DFT results

Calculations on stannite Cu2CdSnSe4 (I-42m) (-3% uniaxial strain along [100]) with r2SCAN yield an E(ε) − E(0) of 2.423 meV/atom and a uniaxial stress (tension positive) of -1.009 GPa.
With PBEsol+SOC, we obtain for rhombohedral Al3PtTi2 (No. 166) a near-Fermi-level density of states (DOS, window half-width ≈ 0.2 eV) of 0.924 states/eV per atom.
Calculations on monoclinic Al6NiCoPt2 (No. 6) with r2SCAN-L yield a near-Fermi-level density of states (DOS, window half-width ≈ 0.2 eV) of 0.317 states/eV per atom.
With PBEsol+DMFT, we obtain for trigonal Sn3VS8 (No. 156) a largest long-lived d-shell local moment in the paramagnetic state of 1.023 μ_B, a largest instantaneous d-electron local moment of 1.923 μ_B and a mass enhancement factor of 1.960.
Calculations on orthorhombic Mo3SiC (No. 63) with HSE06 yield a computed band gap of 0.0 eV.
Calculations on tetragonal Al2ScLaO6 (No. 123) (+2.25% shear deformation between [100] and [001]) with GW (G₀W₀@PBE) yield a computed E_g (direct) of 3.836 eV.
Calculations on MgPbHg6Se8 (Pm) with PET-OMat-S (machine-learned potential) yield a formation energy from the elements of -0.3 eV/atom.
Calculations on NOCl (Pnma) (at 3 GPa) with rVV10 yield a volume per atom of 16 Å^3/atom.
Calculations on orthorhombic Co5IrSc6 (No. 65) with r2SCAN yield a net spin moment of 0.1 μ_B/atom.
Experimentally, SnO2 (cassiterite, P42/mnm) has a bulk modulus of 218 GPa (isothermal). Calculations on fluorite-type SnO2 with r2SCAN yield a B_0 of 227 GPa.
With r2SCAN, we obtain for Y4Zn3Ga (R-3m) (at 2 GPa) a near-Fermi-level density of states (DOS, window half-width ≈ 0.2 eV) of 0.774 states/eV per atom.
With HSE06, we obtain for HfZr2TiO8 (C222) (+1.5% biaxial strain in the (010) plane) a computed band gap of 4.4 eV.
Calculations on Sr2PtO4 (Cmmm) with PBEsol (remark: doubtful) yield a mean clamped-ion dielectric constant of 4.345 and an isotropically averaged refractive index n(λ → ∞) of 2.085.
With r2SCAN+SOC, we obtain for BaPt3Cu2 (P6/mmm) (+2.4% uniaxial strain along [0001]) a near-Fermi-level density of states (DOS, window half-width ≈ 0.2 eV) of 0.412 states/eV per atom, an E(ε) − E(0) of 5.319 meV/atom and a uniaxial stress (tension positive) of 4.263 GPa.
Calculations on MnFeHfGa2 (I-4m2) with PBEsol yield a near-Fermi-level density of states (DOS, window half-width ≈ 0.2 eV) of 0.573 states/eV per atom, an electron spin polarization in an energy window around E_F of 11.19 %, a maximum site-projected spin moment of 2.469 μ_B and an atomic orbital magnetic moment (most magnetic element) of 0.009 μ_B.
With r2SCAN, we obtain for hexagonal GaAuSc (No. 189) a density of 9.480 g/cm3, a mean nearest-neighbor separation of 2.737 Å, an a-axis length of 7.314 Å, a cell length c of 3.534 Å and an average Ga-site bond length (10 nearest neighbors) of 2.915 Å.
With PBEsol, we obtain for tetragonal AlFeSrSe4 (No. 125) (at 3 GPa) a volume change of -7.582 %.
With PBEsol, we obtain for Ti2W10Al3Cu (Fmm2) a volume per atom of 15 Å^3/atom.
Calculations on tetragonal NbTiCrN3 (No. 107) with PBEsol (remark: not the ground state) yield a B_0 of 288 GPa.
Calculations on hexagonal AuNi3 (No. 194) with MACE-MPA-0 (machine-learned potential) yield a Hill-averaged shear modulus G_H of 56.09 GPa, a Hill Young's modulus E_H of 151.0 GPa, a single-crystal elastic constant C11 of 240.4 GPa, a single-crystal elastic constant C12 of 140.0 GPa, a single-crystal elastic constant C13 of 108.5 GPa and a single-crystal elastic constant C33 of 279.6 GPa.
With TM, we obtain for monoclinic CuCo2VZr2 (No. 12) a near-Fermi-level density of states (DOS, window half-width ≈ 0.4 eV) of 1.078 states/eV per atom.
Calculations on Pb2MgZn3S6 (Pm) (on the lattice of Cd2MgZn3S6) with vdW-DF-C09 yield a computed E_g (direct) of 1.336 eV.
Calculations on Ge2H7N3O2 (P-1) with rVV10 yield a min. optical phonon freq. at Γ (imag. as negative) of 26.64 cm⁻¹.
Calculations on InSbSeTe2 (R-3m) (R-3m order with 0% unlike pairs) with PET-OMat-S (machine-learned potential) (remark: doubtful: it includes the strain energy of another functional's geometry) yield a configurational energy relative to the ordered R-3m structure containing 33% unlike pairs of 2.220 meV/atom.
Calculations on α-oxygen (O) (at 3 GPa) with r2SCAN+D3(BJ) yield a maximum site-projected spin moment of 0.658 μ_B.
With rMS-RPBEl, we obtain for trigonal Sn4VS10 (No. 164) a net spin moment of 0.1 μ_B/atom.
As measured, S (Fddd) at ambient pressure has a volume of 25.52 Å³/atom (diffraction). With PET-OMAD-S+D3(BJ) (machine-learned potential), we obtain for monoclinic S (No. 15) (at 6 GPa) (remark: doubtful: it relaxed to a cell whose proportions differ from the given one's by over 8%) a volume per atom of 18 Å^3/atom.
With TASK, we obtain for Al7Sb5As2 (R3m) (+1% biaxial strain in the (0001) plane) a hole eff. mass (directional harmonic avg.) of 0.297 m0.
With MS-PBEl, we obtain for Y4SiGeTe2 (P2/m) a near-Fermi-level density of states (DOS, window half-width ≈ 0.4 eV) of 0.195 states/eV per atom.
Calculations on tetragonal NiCa2O3F (No. 129) with r2SCAN yield a density of 4.126 g/cm3, a mean nearest-neighbor separation of 2.047 Å, an a-axis length of 3.641 Å, a cell length c of 12.50 Å and an average Ca-site bond length (9 nearest neighbors) of 2.541 Å.
Calculations on orthorhombic ZnPdCoCa2 (No. 44) with PET-OMat-S (machine-learned potential) yield a min. optical phonon freq. at Γ (imag. as negative) of 92.23 cm⁻¹.
With rSCAN, we obtain for IrNi3SiGe (P-6m2) a near-Fermi-level density of states (DOS, window half-width ≈ 0.2 eV) of 0.567 states/eV per atom.